beta-Pd₂As was studied in DFT-PBEsol, where its heat of formation equals -0.38 eV per atom.
Within DFT (LDA), orthorhombic Li₄SiO₄ (tetralithium orthosilicate) (space group Cmcm) is found to have a heat of formation of -2.68 eV per atom. Experiment gives Li4SiO4 (P21/m) a formation enthalpy of -552.5 kcal/mol (298 K, crystalline, from the elements).
A two-dimensional structure of monoclinic InAlTe₃ (space group Cm) (thickness 1 layer) was studied in PET-OMat-S (machine-learned potential) (remark: doubtful: it includes the strain energy of another functional's geometry), where its heat of formation equals -0.30 eV per atom.
Within DFT-PBE, HfTiO4 (space group C2/m) is found to have a heat of formation of -3.22 eV per atom. In the lab, HfTiO4 (orthorhombic alpha-PbO2 type, disordered, Pbcn) shows a formation enthalpy of -2034 kJ/mol (powder, 298 K, oxide-melt solution calorimetry with tabulated oxide enthalpies).
Within DFT-PBE, trigonal Ir₃CuCo₂Al₆ (space group P3̄m1) is found to have a heat of formation of -0.72 eV per atom.
monoclinic CdHg₃Sb₄S₈Cl₄ (space group Pm) was studied in PET-OMat-S+D3(BJ) (machine-learned potential), where its heat of formation equals -0.57 eV per atom.
monoclinic Li₃Mg₂ (space group C2/m) was studied in PBE+D3(BJ) (remark: doubtful: it includes the strain energy of another functional's geometry), where its heat of formation equals -0.03 eV per atom.
monoclinic FeMoSi₂ (space group P2₁) was studied in MACE-MPA-0 (machine-learned potential), where its heat of formation equals -0.36 eV per atom.